First-principles data

We ran PBE0 on GeSi5 in #12 and found that its calculated band gap is 1.60 eV.

We ran r²SCAN+rVV10 on Sc2TaVO8 in #82 (+3% biaxial strain in the (001) plane) and found that its electron effective mass is 4.01 m_e.

When Zn6S3SeTe2 in P3m1 is calculated with LDA, the electron effective mass is 0.12 m_e.

We ran HSE06@PBE on ordered Ca0.5Sr0.5O2 in #97 (+1.5% uniaxial strain along [001]) and found that its calculated band gap is 4.76 eV.

When cobalt in #225 is calculated with r²SCAN, the elastic Debye temperature is 511.9 K. When it is measured, the Debye temperature is 410 K (cubic).

We ran LDA on GeHf3O8 in #47 and found that its calculated smallest direct gap is 1.548 eV.

When Sn2Pt2S7Se in #8 (+3% uniaxial strain along [100]) is calculated with r²SCAN+D3(BJ), the lattice constant a is 13.57 Å, the lattice constant b is 3.610 Å, the lattice constant c is 12.47 Å, the density is 5.834 g/cm³, the mean distance to the nearest neighbour is 2.452 Å and the shortest distance from Pt to its first shell of neighbours is 2.387 Å.

When demicheleite-(I) (bismuth sulfoiodide) in #62 is calculated with r²SCAN+D4 (remark: without LO-TO splitting), the highest zone-center phonon is 295 cm-1. Experimentally, BiSI (orthorhombic paraelectric, Pnma) has a highest zone-centre phonon of 285 cm⁻¹ (film, Raman).